With HSEsol, we obtain for tetragonal strontium magnesium molybdate (uniaxial [100] strain of +2.4%) a theoretical E_gap of 3.50 eV. Experiment gives unstrained Sr2MgMoO6 (I4/m) a band gap of 2.7 eV (powder, diffuse reflectance).
Calculations on gamma-silicon nitride (Fd-3m) (under biaxial strain of +1.6% in the (110) plane, other dimensions fixed) with r²SCAN+D3(BJ) yield a theoretical E_gap of 3.70 eV. Measurements on unstrained Si3N4 (cubic spinel, Fd-3m) find a band gap of 4.8 eV (powder, soft X-ray absorption and emission spectroscopy).
With PET-OMat-S (machine-learned potential), we obtain for CuCdS₂ (P3m1) an E_f of -0.32 eV atom⁻¹.
With PET-OMAD-S (machine-learned potential), we obtain for Cd₂STe (P3m1) an E_f of -0.46 eV atom⁻¹.
Calculations on delta-TaN (Fm-3m) with PET-OMAD-S (machine-learned potential) yield a V/N of 10.5 A^3/atom. Experiment gives TaN (P6/mmm) a volume of 11.31 Å³/atom (diffraction).
With PBEsol, we obtain for HfBa₄O₆ (R-3c) (uniaxial [0001] strain of +0.5%) a lattice parameter a of 10.31 Å, a lattice parameter c of 12.91 Å, a theoretical density of 6.908 g cm⁻³, a mean nearest-neighbor separation of 2.348 Å, a distance from hafnium to the closest atom in its first coordination shell of 2.116 Å and a maximum first-shell bond length around hafnium of 2.116 Å.
With PET-OMat-S (machine-learned potential), we obtain for WNi₂CoO₆ (R3) (under 8 GPa pressure) a V/N of 10.3 A^3/atom.
With r2SCAN, we obtain for MnPdCo (P-3m1) (remark: not the ground state) a magnetic moment per atom of 1.90 Bohr magnetons per atom.
With LDA, we obtain for K₂ClI (Amm2) (constrained to the Tl₂ClI lattice) a theoretical min. direct gap of 4.258 eV.
Calculations on Hf₂SSe₃ (P3m1) (+2% biaxial strain parallel to (0001)) with PBE+D3(BJ) yield a V/N of 24.3 A^3/atom.
With r2SCAN, we obtain for WC-type NbN (P-6m2) (at 5 GPa) a DOS within ~0.2 eV of E_F of 0.086 states/eV per atom.
With LDA, we obtain for Ti₂ZrBa₃O₉ (P4/mmm) (+3% biaxial strain parallel to (100)) a CBM effective mass of 0.62 m_0.
Calculations on MoTa₃S₇Se (P3m1) with revPBE (remark: doubtful) yield a DOS within ~0.4 eV of E_F of 0.471 states/eV per atom.
Calculations on CdLi₂SiSe₄ (I-4) with PBE+D4 yield a bulk elastic modulus of 38 GPa.
Calculations on Rb2V6O13 (C2/m) with PBE+U yield a V/N of 13.2 A^3/atom.
With r2SCAN, we obtain for NbBiCa₂O₆ (Amm2) (constrained to the Sr₂BiNbO₆ lattice) a mean nearest-neighbor separation of 2.023 Å and an average distance from the Ca site to its 5 nearest neighbors of 2.447 Å.
With PET-MAD-S 1.6 (machine-learned potential), we obtain for MoNb₅C₃P₃ (P3m1) a Voigt–Reuss–Hill shear modulus of 109.4 GPa, a VRH-averaged elastic modulus E of 283.2 GPa, a C11 of 352.6 GPa, a C12 of 127.3 GPa, a C13 of 181.8 GPa and a C33 of 395.1 GPa.
With vdW-DF-cx, we obtain for Co₉TiTa₂ (P-3m1) a DOS within ~0.4 eV of E_F of 1.224 states/eV per atom.
Calculations on TaSbO₅ (Amm2) with HSE06@PBE yield a theoretical E_gap of 3.01 eV.
Calculations on ZrSiO4 (P-421m) with LDA (remark: doubtful: it includes the strain energy of another functional's geometry) yield an E_f of -3.32 eV atom⁻¹. Experimentally, ZrSiO4 (zircon, I41/amd) has a formation enthalpy of -2033.4 kJ/mol (298 K).
With PBEsol, we obtain for GeSnO₄ (F-43m) a V/N of 24.6 A^3/atom.
With PBEsol, we obtain for TiAl12 (Im-3) a lowest zone-centre optic mode frequency (negative when imaginary) of 120.7 cm^-1.
Calculations on Sn₂Au₃Pd₃ (Pmm2) with PBEsol yield a theoretical density of 14.06 g cm⁻³, a mean nearest-neighbor separation of 2.818 Å, a lattice parameter a of 4.648 Å, a unit cell dimension b of 5.876 Å, a lattice parameter c of 4.961 Å and an average distance from the Au site to its 12 nearest neighbors of 2.891 Å.
With HSEsol, we obtain for InScY₆N₈ (C2/m) a theoretical min. direct gap of 1.582 eV.
Calculations on TlSbTe2 (R-3m) with PET-OMat-S (machine-learned potential) (remark: without LO-TO splitting) yield an ω_max(Γ) of 130 cm^-1.
With PBE, we obtain for SnGeSi (Imm2) (remark: doubtful) a DOS within ~0.2 eV of E_F of 0.092 states/eV per atom.
With HSE06@PBE, we obtain for rock-salt RbCl (Fm-3m) a theoretical E_gap of 6.23 eV. Experiment gives RbCl (Fm-3m) a band gap of 8.2 eV (rocksalt, 80 K, direct, Γ15(3/2)-Γ1 interband threshold, optical absorption).
With rVV10, we obtain for HfGeNb2O8 (Pmm2) an E_f of -2.58 eV atom⁻¹.
Calculations on zinc-blende tin carbide (F-43m) with LDA yield a V/N of 15.9 A^3/atom.
Calculations on NiCoFe₄ (Pm) with PBEsol yield a DOS within ~0.2 eV of E_F of 0.929 states/eV per atom, an electron spin polarization in an energy window around E_F of -34.42 % and a largest local magnetic moment (spin contribution) of 2.522 Bohr magnetons.
With PET-OMAD-S (machine-learned potential), we obtain for V₂NbTaO₁₀ (Pm) (+1.2% biaxial strain parallel to (100)) a strain energy per atom of 3.897 meV per atom and a direction-averaged in-plane stress σ_ip (positive for tension) of 3.837 GPa.
Calculations on SnSiO4 (P21) with PBE yield a CBM effective mass of 0.54 m_0.